According to GGA-PBEsol, tetragonal manganese silver nitride (Mn₃AgN) (space group P-4m2) (-1% biaxial strain in the (001) plane) has a unit-cell edge length a of 3.870 Å, a c lattice constant of 3.812 Å, a density of 8.337 g/cm^3, an average distance from each atom to its closest neighbor of 2.070 Å, a shortest Ag–neighbor distance in the first coordination shell of 2.666 Å and a maximum distance from Ag to its first-shell neighbors of 2.768 Å.

At the SevenNet-l3i5 (machine-learned potential) level, Cr$_{2}$Ga (space group I4/mmm, no. 139) (on the lattice of Cr2Al) shows a lowest q = 0 optical phonon frequency ν$_{opt}$ (minus sign if imaginary) of 103.7 cm-1.

At the r2SCAN+D3(BJ) level, trigonal W₃ReS₅Se₃ (space group P3m1) shows a computed energy band gap of 0.0 eV.

At the GGA-PBE level, wurtzite aluminium nitride (remark: without LO-TO splitting) shows a top zone-centre optical mode of 710 cm-1. Measurements on AlN (F-43m) find a highest zone-centre phonon of 646 cm⁻¹ (film, infrared spectroscopic ellipsometry).

At the SCAN level, C40 tantalum disilicide (space group P6$_{4}$22, no. 181) (+3% uniaxial strain along [1-100]) shows a V/N of 15 A^3/atom. Experiment gives unstrained TaSi2 (P6422) a volume of 14.47 Å³/atom (diffraction).

According to optB88-vdW, ZrNb$_{2}$N$_{3}$ (space group P-62m, no. 189) has a density of electronic states g(E) within roughly 0.4 eV on either side of the Fermi level of 0.341 states/eV per atom.

At the PBEsol0 level, YBiAl2O6 (space group I-42m) shows a computed minimum direct energy gap of 4.443 eV.

At the GGA-PBE level, HfVO$_{4}$ (space group P2$_{1}$, no. 4) (+2% biaxial strain in the (010) plane) (remark: doubtful) shows an E(ε) − E(0) of 5.789 meV per atom.

At the AM05 level, cuprite (red copper oxide) shows a computed energy band gap of 0.6 eV. In experiments on it, the band gap is 2.2 eV (0 K).

According to GFN1-xTB (tight binding), beta-tin germanium has a bulk modulus B of 100 GPa. In the lab, Ge (diamond, Fd-3m) shows a bulk modulus of 77.2 GPa (298 K).

At the DFT-LDA level, NaCuSe (space group P4/nmm, no. 129) shows a V/N of 18 A^3/atom. Measurements on NaCuSe (P4/nmm) find a volume of 19.11 Å³/atom (diffraction).

According to HSE06@PBE, Na$_{4}$PtPdC$_{4}$ (space group P-3m1, no. 164) has a computed minimum direct energy gap of 1.386 eV.